First-principles data

* trigonal In₃Al₃As₂Sb₄ in No. 156: DFT-PBEsol V/N 30 Å³/atom
* hexagonal CsMgCl₃ in No. 194: DFT-PBEsol V/N 27 Å³/atom
* gamma-Ni, uniaxial strain ∥ [110]: -1.5%: EAM (force field) V/N 11 Å³/atom; vs observed: unstrained Ni (Fm-3m): volume = 10.94 Å³/atom (diffraction)
* SC16 CuBr, P = 2 GPa: DFT-PBE V/N 20 Å³/atom; vs observed: CuBr (F-43m) at ambient pressure: volume = 23.09 Å³/atom (diffraction)
* tetragonal BaMnAu₂ in No. 123, biaxially strained by -1% in the (110) plane: SevenNet-0 (machine-learned potential) V/N 24 Å³/atom
* orthorhombic Ta₃VS₁₀ in No. 25, P = 2 GPa: optB88-vdW V/N 22 Å³/atom
* trigonal SrCuCrF₆ in No. 163: PBE+U V/N 15 Å³/atom
* tetragonal NiSi₃P₄ in No. 121, biaxially strained by +1.5% in the (110) plane: SevenNet-l3i5+D3(BJ) (machine-learned potential) V/N 17 Å³/atom; vs observed: unstrained NiSi3P4 (I-42m): volume = 17.22 Å³/atom (diffraction)
* rhombohedral LaScH₆ in No. 166: DFT-PBE V/N 9 Å³/atom
* GaS in R-3m: r²SCAN+D3(BJ)-ATM V/N 22 Å³/atom; vs observed: GaS (P63/mmc): volume = 21.57 Å³/atom (diffraction)
* orthorhombic ordered Hf₀.₅Zr₀.₂₅Ti₀.₂₅O₂ in No. 21, biaxially strained by +3.6% in the (001) plane: PBE+SOC V/N 14 Å³/atom
* tetragonal ordered CsPbCl₁.₅Br₁.₅ in No. 115, P = 1 GPa: DFT-PBEsol V/N 37 Å³/atom
* cubic Zr₄CN₃ in No. 221, biaxially strained by -3% in the (001) plane: DFT-PBEsol V/N 11 Å³/atom
* cubic HfO2 in Fm-3m: DFT (LDA) V/N 10 Å³/atom; vs observed: volume = 11.15 Å³/atom (diffraction)
* hexagonal ordered GaSe₀.₅S₀.₅ in No. 187: PBE+D3(BJ) V/N 23 Å³/atom
* cubic ZrSiO₄ in No. 216: SCAN V/N 23 Å³/atom; vs observed: ZrSiO4 (I41/amd): volume = 10.91 Å³/atom (diffraction)
* monoclinic Si₃N₂P₂ in No. 6: MACE-MPA-0 (machine-learned potential) V/N 14 Å³/atom
* monoclinic Ir₂Au₂Ga₃Sn₃ in No. 6: PET-MAD-S 1.6 (machine-learned potential) V/N 20 Å³/atom
* orthorhombic ordered AlP₀.₂₅As₀.₇₅ in No. 25: DFT-r2SCAN V/N 22 Å³/atom
* cubic WAl₁₂ in No. 204: SevenNet-0 (machine-learned potential) V/N 17 Å³/atom
* trigonal ordered Sn₀.₁₂₅Si₀.₈₇₅C in No. 156, biaxially strained by -1.2% in the (0001) plane: DFT-r2SCAN V/N 11 Å³/atom
* hcp Co in P63/mmc, +0.8% biaxial strain in the (0001) plane: DFT-r2SCAN V/N 11 Å³/atom; vs observed: unstrained Co (P63/mmc): volume = 11.08 Å³/atom (diffraction)
* C15 TiCo₂ in No. 227: PET-OMat-S (machine-learned potential) V/N 12 Å³/atom; vs observed: volume = 12.55 Å³/atom (diffraction)
* ZrTiO4 in I-4m2: PET-OMAD-S (machine-learned potential) V/N 13 Å³/atom
* trigonal FePtNi in No. 156, biaxially strained by +3% in the (0001) plane: DFT-PBEsol V/N 13 Å³/atom
* tetragonal Co₂Pt₃Si₁₀ in No. 139, biaxially strained by -2.4% in the (001) plane: DFT-PBEsol V/N 14 Å³/atom
* monoclinic VPtTe₄ in No. 10, P = 6 GPa: DFT-PBE V/N 24 Å³/atom
* tetragonal Ta₃Si₅ in No. 123, P = 5 GPa: DFT-PBEsol V/N 14 Å³/atom
* YO in F-43m, +2% biaxial strain in the (110) plane: DFT-PBE V/N 19 Å³/atom
* PtBiSb in R3, -1.5% biaxial strain in the (0001) plane: DFT-PBEsol V/N 24 Å³/atom
* tetragonal ordered Sn₀.₅Ge₀.₅Se in No. 99: r²SCAN+rVV10 V/N 26 Å³/atom
* monoclinic Zr₂WVN₄ in No. 8: PET-OMAD-S (machine-learned potential) V/N 11 Å³/atom